Simulation summary

Cu2Sb in P4/nmm, no. 129, compare: elements / PBEsol / V0 (PBEsol): 15.76 A^3/atom / formation energy calculated with the PBEsol functional: 0.007 eV/atom; vs measured: volume = 16.28 Å³/atom (diffraction), formation enthalpy = -2.74 kcal/mol (298 K)
Ge2Te3Br4 in P-3m1, no. 164 / r²SCAN, averaged at 300 K / ⟨mh*⟩: 0.70 m₀
GaSbSe in P3m1, no. 156 / r²SCAN+rVV10 (remark: or more) / hole effective mass in the heaviest direction: 50 m₀
Na3InSiS4 in P21, no. 4 / HSE06 / calculated smallest direct band-gap energy Eg,dir: 3.10 eV
ScGaO3 in P63cm, no. 185 / r2SCAN / atomic volume: 10.9 A^3/atom
KAgZnS2 in I-4m2, no. 119 / r2SCAN / calculated smallest direct band-gap energy Eg,dir: 1.31 eV
SbF3 in Ama2 / the Bethe-Salpeter equation (on r²SCAN's bands) / BSE binding energy of the lowest singlet exciton: 1.443 eV / E(first bright exciton) − E(S1): 0.000 meV / total oscillator strength of the first bright excitonic transition: 8.82 per nm³ / oscillator strength of the first bright exciton along its strongest polarization direction: 26.5 per nm³ / singlet–triplet energy gap ΔEST: 1127.7 meV
LaBr3(ClO2)2 in C2/m, no. 12 / r²SCAN, on the structure from r²SCAN / electronic contribution to the dielectric constant (r2SCAN): 4.10
NaPb2SbTe4 in Cm, no. 8 / r²SCAN+rVV10 / magnetic moment per atom: 0.00 μB per atom
Al(IO3)3 in P63, no. 173 / r2SCAN / magnetic moment per atom: 0.00 μB per atom
Li8N2Te in I41md / HSE06 / calculated band gap: 3.41 eV
ilmenite-type TiSnO3 in R-3, no. 148 / G0W0 with spin-orbit coupling / calculated band gap: 2.85 eV; vs measured: band gap = 1.82 eV (powder, diffuse reflectance)